Simulation summary

NbFeF6 (Fm-3m), no spin / DFT-LDA / atomic volume: 14.5 Å³/atom [experiment: NbFeF6 (R-3): volume = 14.92 Å³/atom (diffraction)]
indium monosulfide (InS) (Pnnm), +3% uniaxial strain along [100], other dimensions held / hybrid DFT (HSE06) (remark: doubtful) / hole eff. mass (directional harmonic avg.): 0.706 m0
beta-quartz germanium oxide / hybrid DFT (HSE06) (remark: doubtful) / hole eff. mass (directional harmonic avg.): 3.440 m0
KClF6 (R-3m) / BLYP+D3 (remark: doubtful) / electron band mass: 1.50 m0